{"formula": "YNiCo", "sg": "Imma, #74", "xc": "GGA-PBE", "magnetic moment per atom [μ_B/atom]": 0.29}
{"formula": "Zn₂C₂Co₃Ni₃", "sg": "R3̄m, #166", "case": "2 + 2 superlattice", "xc": "GGA-PBE", "magnetic moment per atom [μ_B/atom]": 0.03}
{"formula": "Ti₂CoCu", "sg": "P4/nmm, #129", "xc": "MS2", "magnetic moment per atom [μ_B/atom]": 0.33}
{"formula": "VS2", "case": "sheet, two layers, turned 180°, S over a hollow", "xc": "DFT-LDA", "magnetic moment per atom [μ_B/atom]": 0.00}
{"formula": "FeMnB2", "sg": "Pmn21", "experiment": "FeMnB2 (alloy, Pnma): saturation moment per atom 0.6816 μB (magnetometry)", "xc": "TPSS", "magnetic moment per atom [μ_B/atom]": 0.81}
{"formula": "CeCuZnP₂", "sg": "P3m1, #156", "xc": "GGA-PBE", "magnetic moment per atom [μ_B/atom]": 0.19}
{"formula": "FeI₂", "case": "nanosheet", "xc": "HSEsol", "magnetic moment per atom [μ_B/atom]": 1.33}
{"formula": "CeCuSn", "sg": "P6₃/mmc, #194", "experiment": "saturation moment per atom 0.3333 μB (in a saturating field, 5 K, VSM magnetisation at 80 kOe)", "xc": "GGA-PBEsol", "magnetic moment per atom [μ_B/atom]": 0.31}